Simulation summary

tetragonal Cd₂SeS [P4̄m2, No. 115], temperature: 300 by r2SCAN meta-GGA => lattice thermal conductivity κ_L in the c direction at 300 K from the phonon BTE with the r2SCAN functional 8.84 W/mK
Nb5TcNi2B6 [Amm2], element: Tc by a learned potential, harmonic, on a structure that the potential relaxed and DFT didn't => frequency of the softest zone-centre optic mode with a machine-learning interatomic potential (negative when imaginary) 134 cm⁻¹, highest Γ-point phonon frequency without LO-TO splitting (machine-learning potential) 669 cm⁻¹, minimum phonon frequency over cell-doubling q-points with a machine-learned interatomic potential (negative values denote imaginary frequencies) 72 cm⁻¹, most negative phonon frequency (MLIP, 0 if no imaginary modes) 0 cm⁻¹, highest phonon wavenumber calculated with a machine-learning force field 673 cm⁻¹, MLIP-predicted mean phonon wavenumber 360 cm⁻¹
tetragonal lead titanium oxide PbTi₃O₇ [I4̄m2, No. 119] by r2SCANh => ΔE_f -2.93 eV atom⁻¹
orthorhombic sodium calcium scandium oxide NaCa₂ScO₄ [Cmmm, No. 65], temperature: 300, grain: 20 by r2SCAN meta-GGA => lattice thermal conductivity κ_L in the c direction at 300 K from the phonon BTE with the r2SCAN functional 12.40 W/mK
CaTm5MgS8 [P42/mmc], (110) surface by r2SCAN meta-GGA => specific surface energy 0.65 J m-2
ZnO [F-43m] by HSE06 hybrid DFT => ΔE_f -1.53 eV atom⁻¹ [measured: ZnO (P63mc): formation enthalpy -1.803 eV/atom (powder, 298 K, inactive, BET 0.5 m2/g)]
monoclinic ScSbTe₃ [C2/c, No. 15] by r2SCAN+rVV10 => bulk modulus K 25 GPa
rhombohedral indium aluminum oxide In₃AlO₆ [R3̄, No. 148], carriers: electrons by PBEsol, with the gap widened to HSE06's => ε_∞ (scissor-corrected to the HSE06 gap) 3.9, ε_static (E_g widened to the HSE06 value) 10.7
triclinic Ag₂InGaTe₃Se [P1, No. 1], temperature: 900, bands: hse06, carriers: holes, doping: 19 by phonons at Γ and the response to a field (r2SCAN) => static dielectric constant ε_s (AMSET input) 12.1, effective POP energy 21 meV
monoclinic lithium praseodymium iron oxide LiPr₂FeO₆ [P2₁/c, No. 14] by r2SCAN meta-GGA (remark: 4f moments left out) => largest atomic magnetic moment 2.38 Bohr magnetons, saturation magnetisation μ_0M_s 0.00 T, energy gain of the FM state over the most stable alternative spin configuration -11 meV per magnetic atom
tetragonal scandium nickel tin telluride Sc₂Ni₂SnTe [P4̄m2, No. 115], temperature: 300 by HSE06 hybrid DFT => BTE-predicted c-direction phonon thermal conductivity κ_ph at 300 K in HSE06 10.76 W/mK, Δκ_L/κ_L from natural to isotopically pure composition (HSE06, 300 K) 4.9 %
triclinic MnSiP₅ [P1, No. 1] by GGA-PBEsol => shear modulus 109 GPa, Young's modulus 260 GPa
Cs5TlSc2(BO3)4 [P-3m1] by r2SCAN meta-GGA => bulk modulus K 63 GPa
orthorhombic ditellurium pentoxide (Te₂O₅) [P2₁2₁2, No. 18] by HSE06 hybrid DFT => atomic volume 14.6 Å3/atom [measured: Te2O5 (P21): volume 13.85 Å³/atom (diffraction)]
tetragonal ruthenium vanadium silicide Ru₂VSi [P4/mmm, No. 123] by r2SCAN meta-GGA => theoretical density 9.08 g cm⁻³, energy relative to competing phases 79 meV atom⁻¹, atomisation energy per atom 6.05 eV atom⁻¹, total DOS at the Fermi energy 0.40 per eV per atom
ilmenite-type zinc metasilicate [R3̄, No. 148] by r2SCAN meta-GGA => theoretical density 5.24 g cm⁻³, energy relative to competing phases 115 meV atom⁻¹, atomisation energy per atom 5.31 eV atom⁻¹ [measured: density 5.253 g/cm³ (ilmenite, X-ray density, powder X-ray diffraction)]
Ca3Lu2Si3O12 [Ia-3d] by r2SCAN meta-GGA => energy separation to the next conduction band at the CBM 1.05 eV, minimum VB1–VB2 splitting over states near the VBM 0.11 eV, m_h* along the lightest direction 1.80 mₑ, m_h* along the heaviest direction 1.80 mₑ, energy separation between the VBM and the opposite-spin valence band edge 0.00 eV, separation ΔE between the top valence band and the next lower band at the hole band edge 0.19 eV
orthorhombic Hf₃GeN [Cmcm, No. 63], spin-orbit: if heavy by the Boltzmann equation for a metal (r2SCAN, scaled by Ziman's formula, with PBEsol's spin-orbit correction) => r2SCAN Ziman electron-phonon resistivity at 77 K, SOC-corrected where applicable 5.27 micro-ohm cm
cubic K₆Mg₃As₄S₁₂ [I4̄3d, No. 220], (1 1 0) surface plane by r2SCAN meta-GGA => IP 4.54 eV
rhombohedral Mg₃B₄O [R3̄m, No. 166] by anisotropic Eliashberg theory in r2SCAN => r2SCAN superconducting critical temperature from the anisotropic Eliashberg equations 36.3 K
AlHf5N8 [F-43m] by r2SCAN meta-GGA => theoretical density 9.61 g cm⁻³, energy relative to competing phases 185 meV atom⁻¹, atomisation energy per atom 6.88 eV atom⁻¹, total DOS at the Fermi energy 0.39 per eV per atom
orthorhombic Ge₇Se [Cmcm, No. 63] by HSE06 hybrid DFT => calculated direct gap E_g^dir 0.11 eV, theoretical density 5.08 g cm⁻³, energy relative to competing phases 30 meV atom⁻¹
orthorhombic titanium tantalum boride TiTaB₂ [Pmc2₁, No. 26] by r2SCAN meta-GGA => theoretical density 9.55 g cm⁻³, energy relative to competing phases -14 meV atom⁻¹, atomisation energy per atom 7.17 eV atom⁻¹, total DOS at the Fermi energy 0.31 per eV per atom
tetragonal intermetallic Mg₅Cd₂Ga [I4/mcm, No. 140], (3 2 1) surface plane by r2SCAN meta-GGA => E_vac − E_F 3.78 eV